First-principles data

formula & space group & case & functional & remark & result & lab value \\
\hline
hafnium nitride & P6₃/mmc & - & DFT-PBE & doubtful & avg. Fermi velocity vF 6.523 10⁵ m/s & - \\
Al₂CuAg & R3m & +2% biaxial strain in the (11-20) plane, other dimensions held & DFT-PBE & doubtful & avg. Fermi velocity vF 8.095 10⁵ m/s & - \\
zirconium nitride & P6₃/mmc & started as P-3m1 & DFT-PBE & doubtful & avg. Fermi velocity vF 4.635 10⁵ m/s & - \\
FeCo2Ni & P4/mmm & - & DFT (LDA) & - & avg. Fermi velocity vF 2.518 10⁵ m/s; isotropic shear modulus μ (Hill approximation) 116.1 GPa; E_Hill 298.1 GPa; C11 320.5 GPa; C13 188.0 GPa; C33 294.2 GPa & - \\
CoMnNbSc & P4mm & on the lattice of ScVMnCo & DFT (LDA) & - & avg. Fermi velocity vF 2.818 10⁵ m/s & - \\
AuAg2In & P-6m2 & - & DFT-PBEsol & doubtful & avg. Fermi velocity vF 10.93 10⁵ m/s & - \\
1T-platinum diselenide & P3̄m1 & - & PBE+D3(BJ) & doubtful & avg. Fermi velocity vF 4.735 10⁵ m/s & - \\
SnInAg₂ & Cmmm & -1% biaxial strain in the (010) plane & r2SCAN+rVV10 & - & avg. Fermi velocity vF 11.95 10⁵ m/s & - \\
manganese telluride & P6₃/mmc & - & DFT (LDA) & - & avg. Fermi velocity vF 3.278 10⁵ m/s; highest spin moment of any atom 4.180 μ_B & ordered moment = 4.62 μB (for Mn, at 2 K, by neutron diffraction, on a single crystal) \\
AlFeCo₂ & Fm3̄m & +1.5% uniaxial strain along [001] & WC & - & avg. Fermi velocity vF 6.157 10⁵ m/s; highest spin moment of any atom 2.761 μ_B & CoFe0.5Al0.5 (Pm-3m): ordered moment = 2.68 μB (film, 10 nm, for Fe, 300 K, XMCD sum rules) \\
SnGe & C2/m & - & DFT-PBEsol & doubtful & avg. Fermi velocity vF 8.693 10⁵ m/s & - \\
NbTaAsP & Imm2 & - & vdW-DF & - & avg. Fermi velocity vF 3.302 10⁵ m/s & - \\
In₂NSb & R3m & - & DFT-r2SCAN & doubtful & avg. Fermi velocity vF 5.130 10⁵ m/s & - \\
L12 Ni3Ge & Pm-3m & - & DFT-PBE & - & avg. Fermi velocity vF 1.592 10⁵ m/s; isotropic shear modulus μ (Hill approximation) 86.00 GPa; E_Hill 224.0 GPa; C11 273.7 GPa; C12 146.7 GPa; C44 105.4 GPa & C11 = 263 GPa (L12), C12 = 143 GPa (L12), C44 = 103 GPa (single crystal) \\
Au₃As & Pm3̄m & - & PBE+D3 & doubtful & avg. Fermi velocity vF 8.964 10⁵ m/s & - \\
TiZrN₂ & P6̄m2 & +1.5% biaxial strain in the (0001) plane & LDA (VWN) & doubtful & avg. Fermi velocity vF 4.179 10⁵ m/s & - \\
Ga₃Y & Pm3̄m & - & DFT-PBEsol & doubtful & avg. Fermi velocity vF 6.530 10⁵ m/s & - \\
Nb₂CN & P4/mmm & +3% shear strain between [001] and [110] & DFT-PBE & - & avg. Fermi velocity vF 7.568 10⁵ m/s; total energy per atom referenced to zero strain 4.194 meV/atom; shear stress σs 4.117 GPa & - \\
Hg₂AsCl & P3m1 & - & PBE+D3(BJ) & doubtful & avg. Fermi velocity vF 3.080 10⁵ m/s & - \\
Mn2PBr & R3m & - & DFT (LDA) & - & avg. Fermi velocity vF 1.701 10⁵ m/s; highest spin moment of any atom 3.285 μ_B & - \\
PdAu & R-3m & -1.2% uniaxial strain along [1-100] & DFT-PBEsol & - & avg. Fermi velocity vF 5.098 10⁵ m/s; total energy per atom referenced to zero strain 0.803 meV/atom; axial stress under uniaxial loading (tensile positive) -1.452 GPa & - \\
NiCu & Pm-3m & - & WC & - & avg. Fermi velocity vF 2.169 10⁵ m/s; highest spin moment of any atom 0.197 μ_B; total energy with respect to the P6̄m2 structure 54.57 meV/atom & - \\
ScLa₃ & Imm2 & +2.4% uniaxial strain along [010], other dimensions held & BLYP & - & avg. Fermi velocity vF 1.825 10⁵ m/s; total energy per atom referenced to zero strain 3.241 meV/atom; axial stress under uniaxial loading (tensile positive) 1.284 GPa & - \\
PbAg₂ & Fm3̄m & - & SCAN & - & avg. Fermi velocity vF 10.72 10⁵ m/s & - \\
V₂CSi & R3̄m & +0.75% biaxial strain in the (0001) plane & DFT-PBEsol & - & avg. Fermi velocity vF 2.896 10⁵ m/s; total energy per atom referenced to zero strain 1.170 meV/atom; mean in-plane normal stress in the tension-positive convention 2.239 GPa & - \\
4H-silver & P6₃/mmc & started as P63/mmc & DFT (LDA) & doubtful & avg. Fermi velocity vF 13.73 10⁵ m/s; ΔE vs. FCC 1.42 meV/atom & - \\
TlSe & P63/mmc & started as NiAs type & DFT-r2SCAN & doubtful & avg. Fermi velocity vF 7.303 10⁵ m/s & - \\
L12 Fe3Ni & Pm-3m & -2.4% biaxial strain in the (111) plane & DFT-PBEsol & doubtful & avg. Fermi velocity vF 2.412 10⁵ m/s; total energy per atom referenced to zero strain 17.72 meV/atom & - \\
hexagonal close-packed rhodium & - & +1% uniaxial strain along [0001], other dimensions held & revPBE & doubtful & avg. Fermi velocity vF 3.649 10⁵ m/s & - \\
Eu₂STe & R3̄m & - & DFT-PBEsol & - & avg. Fermi velocity vF 1.528 10⁵ m/s; highest spin moment of any atom 6.573 μ_B & - \\
HgSnS2 & P4mm & - & MS2 & - & avg. Fermi velocity vF 8.728 10⁵ m/s & - \\
europium digermanide & P6/mmm & - & DFT-PBE & - & avg. Fermi velocity vF 5.930 10⁵ m/s; highest spin moment of any atom 6.992 μ_B & - \\